First-principles data

r2SCAN+D3(BJ) predicts that cristobalite-type boron arsenate (I-4) (+0.5% biaxial strain in the (001) plane) has a calculated VBM–CBM gap of 5.47 eV.
DFT-r2SCAN gives ScAlIn2 (P4/mmm) a calculated VBM–CBM gap of 0.00 eV.
In experiments on unstrained ZnS0.5Te0.5 (alloy), the band gap is 2.36 eV. DFT-PBE predicts that Zn2STe (P-4m2) (+3.6% biaxial strain in the (001) plane) has a calculated VBM–CBM gap of 1.06 eV.
DFT-PBEsol predicts that AgAl3 (Pm-3m) (on the lattice of CuAl3) has a calculated VBM–CBM gap of 0.00 eV.
Measurements on unstrained CuAl2 (CuAl2 type, I4/mcm) find a band gap of 0 eV (a metal, no gap). RPBE predicts that copper dialuminide (CuAl2) (P-3m1) (on the lattice of NiAl2) has a calculated VBM–CBM gap of 0.00 eV.
Experiment gives YBi2O4Cl (P4/mmm) a band gap of 2.5 eV (powder, diffuse reflectance). HSE06@PBE gives YBi2O4Cl (P4/mmm) a calculated VBM–CBM gap of 2.38 eV.
As measured, In0.5Al0.5P (zincblende random alloy, F-43m) has a smallest direct gap of 2.6 eV (film, low-temperature optical absorption). DFT-PBEsol predicts that InAlP2 (P-4m2) (+0.8% uniaxial strain along [110]) has a calculated VBM–CBM gap of 1.47 eV.
HSE06@PBE gives HgZn2SeTe2 (I-4m2) a calculated VBM–CBM gap of 1.07 eV.
DFT-r2SCAN predicts that Ta2VN3 (P-6m2) (on the lattice of Ta2NbN3) has a calculated VBM–CBM gap of 0.00 eV.
HSE06@PBE gives NaSrP (P-62m) a calculated VBM–CBM gap of 2.15 eV.
HSE06@PBE gives GaAlSb2 (P-4m2) a calculated VBM–CBM gap of 0.96 eV.
GW (G₀W₀@PBE) gives cubic rubidium sulfide (-0.8% biaxial strain in the (001) plane) a calculated VBM–CBM gap of 3.63 eV.
Experimentally, unstrained PbSe (cubic, Fm-3m) has a band gap of 0.27 eV (300 K). GW (G₀W₀@PBEsol) gives rocksalt lead selenide (+3.6% uniaxial strain along [001]) a calculated VBM–CBM gap of 0.65 eV.
AM05 gives CaMg2As2 (P-3m1) (at 2 GPa) a calculated VBM–CBM gap of 1.10 eV.
Experiment gives BeO (P63mc) at ambient pressure a band gap of 10.6 eV. HSE06@PBE predicts that wurtzite beryllium oxide (at 3 GPa) has a calculated VBM–CBM gap of 9.66 eV.
HSE06@PBE gives Mg3ZnSe4 (Cm) a calculated VBM–CBM gap of 3.05 eV.